First-principles data

In2STe2 (space group R-3m) | vdW-DF2 | volume per atom: 33 Å³ per atom
FePt (space group R-3m) | PET-OMat-S (machine-learned potential) | volume per atom: 14 Å³ per atom; vs lab value: FePt (P4/mmm): volume 13.80 Å³/atom (diffraction)
Li2SrSnSe4 (space group I-42m) | rMS-RPBEl | volume per atom: 27 Å³ per atom
Cu4SnGeTe6 (space group Cm), uniaxially strained by -0.5% along [010] | r2SCAN | volume per atom: 28 Å³ per atom
Nb2Ru3 (space group I4/mmm) | PBEsol | volume per atom: 15 Å³ per atom
B2S2O9 (space group C2) | r2SCAN+D3(BJ) | volume per atom: 10 Å³ per atom
high-temperature cubic Ni3Sn | SevenNet-l3i5 (machine-learned potential) | volume per atom: 13 Å³ per atom; vs lab value: volume 13.37 Å³/atom (diffraction)
HfGeSn2Se8 (space group P-1) | r2SCAN+D3(BJ) | volume per atom: 26 Å³ per atom